AgCu3Au3In (P3m1), superlattice, 2/2 stacking / r2SCAN / density: 13.06 g/cm³ / mean distance to the nearest neighbour: 2.656 Å / lattice constant a: 5.724 Å / lattice constant c: 8.998 Å / mean distance from Cu to its 12 nearest neighbours: 2.764 Å / mean distance from Au to its 12 nearest neighbours: 2.879 Å
chalcopyrite silver aluminium sulfide (I-42d) / r2SCAN (remark: doubtful: two programs disagree under PBEsol) / volume: 21.2 Å³/atom; vs expt.: volume = 20.80 Å³/atom (diffraction)
Ti2C (dititanium carbide) (P-3m1) / PBEsol+D3(BJ)-ATM / theoretical band gap: 0.00 eV
SnSi2Ge2C (Pc), superlattice, 2/2 stacking / r2SCAN / density: 4.774 g/cm³ / mean distance to the nearest neighbour: 2.159 Å / lattice constant a: 5.400 Å / lattice constant b: 7.485 Å / lattice constant c: 12.60 Å / β of the conventional cell: 114.9 °
MnCu4ZnInGa (P4/mmm), superlattice, 1/1 stacking / r2SCAN / net moment: 0.48 μB/atom
Fe3CoPd2 (P2/m) / EAM (force field) / volume: 12.8 Å³/atom
Nb3Ti2Mo2 (R-3m) / WC / density of states within about 0.4 eV of the Fermi level: 1.190 states/eV per atom
Ta3Sb (Pm-3n) / PBEsol / density of states within about 0.4 eV of the Fermi level: 0.534 states/eV per atom
GaAlSeS, sheet / r²SCAN+D3(BJ) (remark: doubtful) / electron affinity: 3.31 eV
hexagonal cerium sesquioxide / TM / volume: 15.1 Å³/atom; vs expt.: Ce2O3 (P321): volume = 15.80 Å³/atom (diffraction)
In2SeS (P4/mmm), superlattice, 3/3 stacking / r2SCAN / energy of formation: -0.54 eV/atom
Rb2Pb2AsBi (P3m1) / r2SCAN / mean electron mass: 0.29 m_e